First-principles data

Au2TlBi (space group Amm2) by r²SCAN → formation energy -0.02 eV/atom
SbSCl (antimony sulfochloride) (space group Pna2_1) by HSE → calculated least direct gap 2.57 eV
ZrAl2B4 (space group Immm) by GGA-PBEsol → magnetic moment 0.00 μB/atom
ZnTe (zinc telluride) (space group P4_2/mnm) by r²SCAN+rVV10 → calculated least direct gap 1.95 eV [lab value: ZnTe (zincblende, F-43m): band gap 2.3 eV]
LaCrO3 (space group Pnma) by r²SCAN, averaged at 300 K → mean hole mass 5.25 mₑ
HfMnP2 (space group P-3m1) by r²SCAN (remark: the magnetic order is undecided) → largest atomic moment 3.67 μB, magnetisation 0.69 T, size of the spin polarisation at Fermi level 10 %, lead of parallel spins over the best other order 1 meV per magnetic atom
Ta2RuPd2 (space group Immm) by GGA-PBE → calculated band gap 0.00 eV
Li2RhP2 (space group P4/mbm) by r²SCAN → magnetic moment 0.00 μB/atom
NaScCl4 (space group P2/c) by HSE06+D3 → volume 23.9 Å³/atom [lab value: NaScCl4 (Pbcn): volume 25.52 Å³/atom (diffraction)]
KAlF4 (potassium aluminum tetrafluoride) (space group Cmcm) by r²SCAN → static dielectric constant 4.9
Ca(ClO2)2 (calcium chlorite) (space group P-1) by r²SCAN+rVV10 → volume 14.2 Å³/atom [lab value: Ca(ClO2)2 (Ccce): volume 14.84 Å³/atom (293 K, diffraction)]
Li3GeS2Cl (space group P2_1/m) by r²SCAN → magnetic moment 0.00 μB/atom
HfRe2 (space group Fd-3m) by r²SCAN → density 17.83 g/cm³, energy above competing phases 48 meV/atom, cohesive energy 7.54 eV/atom, states at Fermi level 0.95 per eV per atom
Ac2IrTl4In4 (space group P4/mmm) by r²SCAN → formation energy -0.28 eV/atom
CrNbN (space group P4/nmm) by r²SCAN+rVV10, from the optical spectrum → plasma energy of the free electrons 4.87 eV
Nb2CN (space group P6_3/mmc) by anisotropic Eliashberg theory in PBEsol → superconducting temperature by anisotropic Eliashberg theory 7.0 K
cubic strontium titanium oxide by r²SCAN → hole mass in the heaviest direction 1.84 mₑ, holes' distance to the next band at their edge 0.00 eV, electrons' least distance to the next band, among the states near their edge 0.00 eV, holes' least distance to the next band, among the states near their edge 0.00 eV
SrCdSn (space group P-62m) by r²SCAN → magnetic moment 0.00 μB/atom
Sr3PbN (space group Pm-3m) by GGA-PBE → magnetic moment 0.00 μB/atom
CaTe3 (space group P4/mmm), compare: mixture by BEEF-vdW → formation energy in BEEF-vdW -0.775 eV per atom, spread of the formation energy over BEEF-vdW's ensemble 0.093 eV per atom, spread of the energy above the mixture of its competing phases 37 meV per atom, share of the ensemble in which it lies below the mixture of its competing phases 4 %
TlPb2Ta3O10 (space group Pmm2) by r²SCAN → holes' distance to the next band at their edge 0.32 eV, electrons' least distance to the next band, among the states near their edge 0.00 eV, holes' least distance to the next band, among the states near their edge 0.14 eV, distance from the electrons' edge to the other spin's 0.00 eV, distance from the holes' edge to the other spin's 0.00 eV
CaBiI2 (space group R-3m) by rev-vdW-DF2 → magnetic moment 0.00 μB/atom
ZrSBr (space group Pmmn) by rev-vdW-DF2 → volume 24.1 Å³/atom
K4Ti3S14 (space group C2/c) by r²SCAN+rVV10 → calculated band gap 1.39 eV